Calculated properties

[r2SCAN+D3(BJ)] BeCl₂ (Fm-3m): density = 2.517 g/cm³, mean distance to the nearest neighbour = 2.577 Å, lattice constant a = 5.952 Å, shortest distance from Be to another atom = 2.577 Å [experimental value: BeCl2 (phase not stated): density 1.899 g/cm³ (298 K)]
[DFT-LDA] CsKCrF₆ (F-43m) (remark: doubtful): largest spin moment on one atom = 1.830 μB
[mBJ] Y₂Sc₂GaN₅ (I4/mmm): calculated smallest direct gap = 1.252 eV
[LDA (VWN)] CoCu2Ni (Cm), on the lattice of CoPt2Ni: magnetic moment = 0.55 μB/atom
[DFT (PBEsol)] Mn2SSe (R-3m): largest spin moment on one atom = 4.016 μB
[PBE0@PBE] BaSrHf2O6 (P4/mmm): calculated band gap = 6.15 eV
[GFN1-xTB (tight binding)] PtS2 (P-3m1), -1.6% biaxial strain in the (0001) plane: volume = 16.0 Å³/atom [experimental value: unstrained PtS2 (P-3m1): volume 18.26 Å³/atom (diffraction)]
[DFT (PBEsol)] Mg₂Ge (P6₃/mmc): volume = 19.2 Å³/atom
[DFT (PBE)] Co₂Ge (Pnma), -2.25% [100] uniaxial strain: volume = 11.5 Å³/atom
[EAM (force field)] PdCo (R-3m): volume = 13.2 Å³/atom
[DFT (PBEsol)] ErSi2 (P6/mmm): lattice constant a = 4.008 Å, lattice constant c = 3.825 Å, density = 6.971 g/cm³, mean distance to the nearest neighbour = 2.544 Å, shortest distance from Si to its first shell of neighbours = 2.314 Å, longest distance from Si to its first shell of neighbours = 2.314 Å [experimental value: a = 3.799, c = 4.09 Å (hexagonal, AlB2 type, Si-deficient, also given as ErSi1.7), density 7.31 g/cm³ (X-ray density)]
[revTPSS] Sr₂ZrSnO₆ (I4/m): calculated band gap = 4.38 eV
[DFT-LDA] ordered Zr₀.₅Ti₀.₅NBr (Pmm2) (remark: without LO-TO splitting): highest zone-center phonon = 704 cm-1
[DFT (PBEsol)] NaCl-type LaSe, 3 GPa: volume = 26.3 Å³/atom [experimental value: LaSe (Fm-3m) at ambient pressure: volume 27.65 Å³/atom (diffraction)]
[r2SCAN+rVV10] Ba2LaNbO6 (C2/m): shear modulus (Hill average) = 42.68 GPa, Young's modulus (Hill average) = 115.7 GPa, Poisson's ratio (Hill average) = 0.355, longitudinal speed of sound in a polycrystal = 5.516 km/s, transverse speed of sound in a polycrystal = 2.615 km/s
[MACE-MPA-0 (machine-learned potential)] Al₂NbSbO₈ (Cm): bulk modulus = 165 GPa
[PET-MAD-S 1.6 (machine-learned potential)] TiPtSi (Pnma) (remark: without LO-TO splitting): highest zone-center phonon = 428 cm-1
[DFT-LDA] AgTaO₃ (Pm-3m), (001) in-plane biaxial strain of -3%: calculated band gap = 1.63 eV
[r2SCAN meta-GGA] Ga₂AlP₃ (Cm) (remark: doubtful: it includes the strain energy of another functional's geometry): energy relative to the Cmc21 order with 44% unlike pairs = 0.004 meV/atom
[DFT (PBE)] Ti₄AlN₅ (R-3m), using the Sc₄AlN₅ cell parameters: density of states within about 0.2 eV of the Fermi level = 0.399 states/eV per atom
[DFT (PBEsol)] perovskite BaZrS3 (Pnma), +3% biaxial strain in the (010) plane, other dimensions held: electron effective mass = 0.29 m_e
[revPBE] YFe₂ (P6₃/mmc): calculated band gap = 0.00 eV
[DFT (PBEsol)] ordered NaTa₀.₅Nb₀.₅O₃ (R3) (remark: doubtful: it includes the strain energy of another functional's geometry): formation energy = -2.64 eV/atom
[r2SCAN meta-GGA] Sc4YN5 (I4/mmm): volume = 12.1 Å³/atom
[r2SCAN meta-GGA] ordered Sn₀.₅Ge₀.₅Bi₂Te₄, two-dimensional structure, biaxial strain ε_∥ = +2.4% (remark: doubtful): hole mass (harmonic mean over directions) = 0.698 m_e
[DFT-LDA] TiHfSi (P63/mmc), -1.2% biaxial strain in the (0001) plane (remark: doubtful): density of states within about 0.2 eV of the Fermi level = 0.379 states/eV per atom
[DFT (PBEsol)] Hf₂CrCN₂ (I4/mmm) (remark: not the ground state): density of states within about 0.2 eV of the Fermi level = 0.336 states/eV per atom, spin polarisation near the Fermi level = 20.70 %, largest spin moment on one atom = 2.162 μB, Drude plasma energy (mean over directions) = 5.446 eV, Drude plasma energy (in the basal plane) = 6.270 eV, Drude plasma energy (along c) = 3.214 eV
[PET-OMat-S (machine-learned potential)] Mg2MnRhNi4C2 (I4/mmm) (remark: not the ground state): bulk modulus = 169 GPa
[DFT (PBEsol)] sylvanite AuAgTe₄, +1.5% [010] uniaxial strain: calculated band gap = 0.00 eV [experimental value: unstrained AuAgTe4 (P2/c): band gap 0 eV (metallic, no gap)]
[DFT (PBEsol)] CaScFe₄ (F-43m): volume = 14.2 Å³/atom
[DFT (PBE)] Ag₅InSn₂ (Pmm2), 1 GPa: lattice constant a = 4.859 Å, lattice constant b = 6.322 Å, lattice constant c = 5.281 Å, density = 9.127 g/cm³, mean distance to the nearest neighbour = 2.982 Å, shortest distance from In to its first shell of neighbours = 2.981 Å
[SevenNet-l3i5 (machine-learned potential)] ordered W₀.₅Mo₀.₅O₃ (P4/n), (001) in-plane biaxial strain of +1.5%: energy relative to the unstrained cell = 2.846 meV/atom, mean in-plane stress, positive in tension = 3.132 GPa